Calculated properties

Calculations on ZrNbBSi [#160] with PW91 yield a density of states within about 0.2 eV of the Fermi level of 0.381 states/eV per atom and a mean Fermi velocity of 3.810 10⁵ m/s. With RPBE, we obtain for Zn2SeTe [R3m] (+2% uniaxial strain along [0001]) a lowest optical phonon at the zone centre (negative if imaginary) of 44.42 cm⁻¹. With PET-MAD-S 1.6 (machine-learned potential), we obtain for ZrSnSe4 [#115] a formation energy of -0.74 eV/atom. Calculations on La6AlPb [#123] with GGA-PBE yield a bulk modulus of 41 GPa. Calculations on Na3BrI2 [#164] with TASK yield a calculated smallest direct gap of 6.531 eV. Calculations on Ge3Si [#12] (ε_biax = -2% in the (001) plane) with PET-MAD-S 1.6 (machine-learned potential) yield an energy relative to the unstrained cell of 7.698 meV/atom and a mean in-plane stress, positive in tension of -2.927 GPa. Calculations on silver sulfide [#63] (uniaxially strained by +1.5% along [100]) with GGA-PBEsol yield an energy relative to the unstrained cell of 0.711 meV/atom and a uniaxial stress, positive in tension of 0.779 GPa. With AM05, we obtain for RhCo2Ag [P3m1] a net magnetic moment of 0.95 μB/atom. Calculations on simple cubic antimony (starting from the Pm-3m structure) with rev-vdW-DF2 yield an energy relative to the R-3m structure of 0.00 meV/atom. With GGA-PBEsol, we obtain for SnTiO3 [#38] (pressure: 10 GPa) a change in volume of -6.949 %. With GGA-PBEsol, we obtain for La2FeAlO6 [#123] (pressure: 8 GPa) a change in volume of -3.561 %. With GGA-PBEsol, we obtain for Cs3AgO [#194] (ε_biax = -3% in the (10-10) plane) a static dielectric constant of 10.9. Calculations on Na2Zn2CS [#99] with GGA-PBEsol yield a volume of 16.4 Å³/atom. Calculations on In4Ga2P3Sb3 [#8] (ε_biax = -0.8% in the (001) plane) with MACE-MPA-0+D3(BJ) (machine-learned potential) yield an energy relative to the unstrained cell of 0.846 meV/atom and a mean in-plane stress, positive in tension of -0.615 GPa. With GGA-PBE, we obtain for Sr2PbTiO6 [#123] a mean electron effective mass of 0.28 m_e. With PET-OMAD-S (machine-learned potential), we obtain for InHF2 [P4/mmm] (+1.5% biaxial strain in the (001) plane) an energy relative to the unstrained cell of 5.559 meV/atom and a mean in-plane stress, positive in tension of 3.497 GPa. With MACE-MPA-0 (machine-learned potential), we obtain for Sr2TiNbO6 [#123] a shear modulus (Hill average) of 90.19 GPa, a Young's modulus (Hill average) of 230.5 GPa, an elastic constant C11 of 331.1 GPa, an elastic constant C12 of 92.76 GPa, an elastic constant C13 of 97.53 GPa and an elastic constant C33 of 318.7 GPa. Calculations on Bi3InGa2N6 [P3m1] with PET-OMAD-S (machine-learned potential) yield a lowest optical phonon at the zone centre (negative if imaginary) of -37.84 cm⁻¹. Calculations on an atomically thin sheet of ZrTiTe4 (in-plane εxx = εyy = -0.75%) with GGA-PBEsol yield a calculated band gap of 0.00 eV. Calculations on MnFe2CoNi8 [#25] with PET-OMat-S (machine-learned potential) (remark: without LO-TO splitting) yield a highest zone-center phonon frequency of 282 cm-1. With GGA-PBE, we obtain for orthorhombic tridymite (SiO2) [C2221] (+1% biaxial strain in the (100) plane) a lattice constant a of 5.076 Å, a lattice constant b of 9.012 Å, a lattice constant c of 8.470 Å, a density of 2.060 g/cm³, a mean distance to the nearest neighbour of 1.622 Å and a shortest distance from Si to its first shell of neighbours of 1.618 Å. In experiments on SiO2 (C2221), a = 5.034, b = 8.755, c = 8.212 Å (diffraction, on the paper's own axes). In experiments on unstrained SiO2 (α-tridymite, C2221), the density is 2.26 g/cm³. Calculations on tungstenite (tungsten disulfide) [#194] with rev-vdW-DF2 yield an elastic constant C33 of 52.25 GPa, an elastic constant C44 of 17.45 GPa and a Poisson's ratio (Hill average) of 0.206. Calculations on Sn3Ge7 [#160] with GGA-PBE yield a volume of 27.6 Å³/atom. Calculations on Cd3Hg2S3Se2 [R3m] (-1.5% biaxial strain in the (0001) plane) with r²SCAN yield an energy relative to the unstrained cell of 3.409 meV/atom and a mean in-plane stress, positive in tension of -1.356 GPa. With r²SCAN, we obtain for cubic perovskite CsCdBr3 [Pm-3m] a Poisson's ratio (Hill average) of 0.291, a longitudinal speed of sound in a polycrystal of 3.200 km/s, a transverse speed of sound in a polycrystal of 1.736 km/s and an elastic Debye temperature of 177.7 K. Calculations on ZrNbO4 [P21] with LDA (remark: doubtful) yield a density of states within about 0.4 eV of the Fermi level of 0.396 states/eV per atom. With GGA-PBE, we obtain for diamond-cubic Ge [Fd-3m] a volume of 24.0 Å³/atom. In the lab, it shows a volume of 22.64 Å³/atom (298 K, diffraction). Calculations on In6AlPAs6 [#8] (ε_biax = +1% in the (010) plane) with r²SCAN yield a volume of 27.5 Å³/atom. Calculations on MgMnS2 [#12] (+1.5% [001]/[010] shear strain) with GGA-PBE yield a calculated band gap of 0.94 eV. With LAK, we obtain for Pt2Si3 [#194] (ε_biax = +0.8% in the (0001) plane) a density of states within about 0.2 eV of the Fermi level of 0.256 states/eV per atom. Calculations on cubic strontium titanate [#221] (uniaxially strained by +1.6% along [111]) with GGA-PBEsol yield a lattice constant a of 3.904 Å, a density of 5.122 g/cm³, a mean distance to the nearest neighbour of 2.110 Å, a shortest distance from O to its first shell of neighbours of 1.952 Å, a longest distance from O to its first shell of neighbours of 1.952 Å and a mean transverse strain of -0.383 %. Experimentally, unstrained SrTiO3 (Pm-3m) has a = 3.91 Å (single crystal, 298 K, (110)-oriented substrate, X-ray diffraction) and a density of 5.13 g/cm³ (synthetic). Calculations on Al3PAsSb [#8] with GGA-PBEsol yield a mean electron effective mass of 0.32 m_e.